DFT results

ThCr2Si2-type LaCo₂P₂ | GGA-PBEsol | magnetization M: 0.12 Bohr magnetons per atom; vs measured: net moment 0.184 μB/atom (at 2 K, from Arrott plots of the magnetisation, on a single crystal)
WGe5C6 [C222], at 12 GPa | v2-sregTM | calculated E_gap: 0.00 eV
CaHfPt2 [P4/mmm] | PET-OMat-S (machine-learned potential) | lowest zone-center optical phonon frequency (negative if imaginary): 71.73 cm^-1
LuAlB₂O₆ [R3̄] | GGA-PBEsol | compression modulus: 183 GPa